- CdZnGa4O8 (F-43m): PBE0@PBE theoretical band-gap energy 4.4 eV
- WMoGe2Si2 (1 0 0) (C2/m), 12.0 Å slab: WC theoretical band-gap energy 0.0 eV
- SrSnSe2 (R-3m): HSE06@PBE theoretical band-gap energy 1.6 eV
- RhCu (11-20) (P-6m2), 4.0 Å slab: DFT-PBEsol theoretical band-gap energy 0.0 eV
- thorium triselenide (P2_1/m): mBJ theoretical band-gap energy 1.8 eV
- wurtzite boron phosphide (10-10) (P6_3mc), 13.8 Å slab: HSE06@PBE theoretical band-gap energy 1.3 eV [experimental value: bulk BP (zinc blende, F-43m): band gap 1.97 eV (single crystal, 298 K, indirect, electroluminescence)]
- ZnSc2O4 (Fd-3m): HSEsol theoretical band-gap energy 4.7 eV
- ScBi2SbTe6 (Cm): DFT-PBE theoretical band-gap energy 0.6 eV
- α-quartz BeF2 (P3121), (0001) surface, 7.0 Å film: PW91 theoretical band-gap energy 7.3 eV
- InAl4GaN6 (P1): DFT-PBEsol theoretical band-gap energy 2.6 eV
- HfSn2Se6 (C2/m): HSE06@PBE theoretical band-gap energy 0.7 eV
- ZrSb, (001)-oriented film, roughly 8 angstroms thick: DFT-PBEsol theoretical band-gap energy 0.0 eV
- Li2ZnGe (F-43m), (110) surface, 4.3 Å film: DFT-PBEsol theoretical band-gap energy 0.0 eV
- lithium hydroxide (P4/nmm): PBE+D3(BJ) theoretical band-gap energy 4.4 eV
- alpha-tin(II) selenide, isolated sheet, 1-layer: DFT-HSE06 (remark: doubtful: the step to a band edge, which was taken from another method's bands, may not hold here) theoretical band-gap energy 1.4 eV [experimental value: SnSe (alpha phase, Pnma): band gap 1.4 eV (few layers, film, 6 layers, 4.2 K, scanning tunneling spectroscopy)]
- ferroelectric LN (R3c): GW (G0W0@PBE) theoretical band-gap energy 5.0 eV [experimental value: band gap 4.0 eV (approximate)]
- cerium monosulfide, (110)-oriented film, roughly 10 angstroms thick: HSEsol theoretical band-gap energy 0.0 eV
- GeBi2S2Te2 (R3m), sheet, 1 layer: HSEsol theoretical band-gap energy 1.2 eV
- ZrWS4, isolated sheet: DFT-r2SCAN theoretical band-gap energy 0.0 eV
- Al4P2NAs (Pm): DFT-PBE theoretical band-gap energy 0.0 eV
- rocksalt lead(II) telluride (Fm-3m): vdW-DF2 theoretical band-gap energy 0.8 eV [experimental value: band gap 0.32 eV (direct)]
- Ge3Si (10-10) (P6_3mc), 10.4 Å slab, dangling bonds saturated with H: DFT (LDA) theoretical band-gap energy 0.7 eV
- HfZrSi2 (0 1 0) (P2_1/m), 5.7 Å slab: PW91 theoretical band-gap energy 0.0 eV
- monoclinic hafnium dioxide: DFT-r2SCAN theoretical band-gap energy 4.6 eV [experimental value: band gap 5.9 eV]
- MgZnSe2 (P3m1): HSE06@PBE theoretical band-gap energy 2.5 eV
- SrPtAs (P6_3/mmc): DFT-r2SCAN theoretical band-gap energy 0.0 eV [experimental value: band gap 0 eV (a metal, no gap)]
- AlBN2 (0 1 0) (Pmc2_1), 10.1 Å slab: DFT-PBEsol theoretical band-gap energy 2.2 eV
- GeCr2SiSe6 (R3), isolated sheet, 2-layer slab: HSEsol theoretical band-gap energy 1.5 eV
- aluminum (Fm-3m): rSCAN theoretical band-gap energy 0.0 eV [experimental value: band gap 0 eV (a metal, no gap)]
- diamond (carbon): AM05 theoretical band-gap energy 4.2 eV [experimental value: band gap 5.5 eV (diamond, 298 K)]
- MgZnO2 (P4/mmm): DFT-PBEsol theoretical band-gap energy 1.4 eV [experimental value: Mg0.5Zn0.5O (alloy): band gap 4.5 eV (film)]
- HfTaSe4 (P2/m), isolated sheet, 3-layer slab: PBE+D3(BJ) theoretical band-gap energy 0.0 eV